1. rhombohedral Cu1 Mg4 Rh3 in No. 166: r2SCAN volume 15 Å³/atom
2. rhombohedral Ag3 Bi2 Fr1 Rb2 in No. 166: rMS-RPBEl volume 39 Å³/atom
3. trigonal Sn2 Sr1 Te3 in No. 164: HSE06 volume 34 Å³/atom
4. chalcopyrite AgGaSe2, under an applied pressure of 6 GPa: HSE06 volume 23 Å³/atom; vs experiment: AgGaSe2 (I-42d) at ambient pressure: volume = 24.42 Å³/atom (diffraction)
5. tetragonal Pd1 Rh2 Si2 in No. 127: HISS volume 13 Å³/atom
6. trigonal S1 Se2 Te1 Zn4 in No. 156: LDA volume 22 Å³/atom
7. Mg2Zn3CdS2Se4 in P1, -3% biaxial strain in the (100) plane: HSE06 volume 23 Å³/atom
8. monoclinic Al1 Ga3 N3 P1 in No. 8: BEEF-vdW volume 14 Å³/atom
9. hexagonal S1 Zr2 in No. 194: AM05 volume 20 Å³/atom
10. tetragonal As2 Cu1 Ga3 Se2 in No. 115, under an applied pressure of 3 GPa: PBEsol volume 21 Å³/atom
11. monoclinic Mg4 O5 Sr1 in No. 12: r2SCAN volume 11 Å³/atom
12. monoclinic ordered ZnS0.5Se0.5 in No. 8: PET-OMat-S (machine-learned potential) volume 22 Å³/atom